At the LAK level, Mn5Si3-type Y5Si3 shows a volume of 25 Å³/atom.
At the revPBE+D3 level, Rh2Si (#62) shows a volume of 13 Å³/atom.
At the optB86b-vdW level, CuHg(SeO3)2 (#14) shows a volume of 15 Å³/atom. When it is measured, the volume is 14.51 Å³/atom (293 K, diffraction).
At the MS2 level, SbTeI (C2/m) shows a volume of 36 Å³/atom. When it is measured, the volume is 34.63 Å³/atom (diffraction).
According to vdW-DF2, orthorhombic antimony triselenide has a volume of 33 Å³/atom. Experiment gives it a volume of 27.09 Å³/atom (diffraction).
At the rev-vdW-DF2 level, EuO (Fm-3m) shows a volume of 16 Å³/atom. As measured, EuO (Fm-3m) has a volume of 17.01 Å³/atom (diffraction).
At the RPBE level, Eu3Fe5O12 (europium iron garnet) (#230) shows a volume of 13 Å³/atom. Experiment gives it a volume of 12.20 Å³/atom (diffraction).
At the r2SCAN+rVV10 level, Co2Al5 (#194) shows a volume of 13 Å³/atom. In the lab, Co2Al5 (P63/mmc) shows a volume of 13.67 Å³/atom (diffraction).
At the optB86b-vdW level, L12 TiRh3 shows a volume of 14 Å³/atom. In the lab, it shows a volume of 13.96 Å³/atom (diffraction).
At the r2SCAN level, inverse spinel copper(II) ferrite (#74) shows a volume of 10 Å³/atom.
At the BEEF-vdW level, Fe3Al2Si3O12 (#230) shows a volume of 10 Å³/atom. Experimentally, it has a volume of 9.57 Å³/atom (293 K, diffraction).
At the r2SCAN level, Cr3B4 (Immm) shows a volume of 8 Å³/atom. Experiment gives it a volume of 8.20 Å³/atom (diffraction).
According to r2SCAN+D4, Ba2V4Te3O18 (C2/c) has a volume of 15 Å³/atom. When Ba2V4Te3O18 (C2/c) is measured, the volume is 15.09 Å³/atom (293 K, diffraction).
According to r2SCAN, at 300 K with vibrations, bixbyite scandia has a volume of 12 Å³/atom. Measurements on it find a volume of 11.96 Å³/atom (diffraction).
According to PET-OMat (a learned potential that was trained on PBE), at its own relaxed structure and not DFT's, zinc blende boron phosphide has a volume of 12 Å³/atom. Experiment gives it a volume of 11.68 Å³/atom (diffraction).
At the MACE-MPA-0 (a learned potential that was trained on PBE), at its own relaxed structure and not DFT's level, HgCl2 (mercury(II) chloride) (#62) shows a volume of 34 Å³/atom. In the lab, it shows a volume of 27.37 Å³/atom (diffraction).
According to r2SCAN, Cs3Sb2Br9 (cesium antimony bromide) (#164) has a volume of 39 Å³/atom. Measurements on it find a volume of 37.80 Å³/atom (diffraction).
At the rVV10 level, ordered Mg0.75Cd0.25 (#194) shows a volume of 22 Å³/atom.
According to SCAN, L12 scandium trialuminide (#221) has a volume of 17 Å³/atom.
According to vdW-DF3-opt2, SrCu2O2 (#141) has a volume of 15 Å³/atom.
At the r2SCAN0 level, argyrodite-type Ag7AsS6 shows a volume of 21 Å³/atom. Experiment gives it a volume of 20.52 Å³/atom (diffraction).
According to PBE, hcp Dy (P63/mmc) has a volume of 32 Å³/atom. Experimentally, Dy (P63/mmc) has a volume of 31.53 Å³/atom (49 K, diffraction).
According to rev-vdW-DF2, Sb2O5 (antimony(V) oxide) (#15) has a volume of 12 Å³/atom. Experimentally, it has a volume of 11.37 Å³/atom (diffraction).
According to PBE0, Sr2SnSe5 (#18) has a volume of 28 Å³/atom. In experiments on Sr2SnSe5 (P21212), the volume is 26.99 Å³/atom (293 K, diffraction).